Computed values

| crystal | symmetry | case | expt. | method | remark | volume [Å³/atom] |
|---|---|---|---|---|---|---|
| tetragonal TaYSe₄ | P4̄m2 | - | - | MACE-MPA-0 (machine-learned potential) | doubtful | 24 |
| T-phase bismuth iron oxide | P4mm | - | BiFeO3 (R3c): volume 12.47 Å³/atom (295 K, diffraction) | DFT (PBEsol) | not the ground state | 13 |
| ZrWO2 | P-6 | - | - | DFT (PBE) | - | 12 |
| tetragonal SnSi₄Ge₅ | I4̄m2 | biaxially strained by -1.5% in the (001) plane | - | DFT (PBE) | - | 23 |
| trigonal Cd₃Mg₃SeTe₅ | P3m1 | biaxially strained by +1.2% in the (101̄0) plane | - | DFT (PBEsol) | - | 33 |
| Os2Si3 | Pbcn | +1.5% biaxial strain in the (001) plane | unstrained Os2Si3 (Pbcn): volume 13.74 Å³/atom (diffraction) | PET-MAD-S 1.6 (machine-learned potential) | - | 14 |
| orthorhombic Ta₅Zr₂TiSi₄ | Cmm2 | -3% axial strain in the [010] direction | - | PET-MAD-S 1.6 (machine-learned potential) | - | 16 |
| cubic SnRe₃C | Pm3̄m | - | - | DFT (PBEsol) | - | 14 |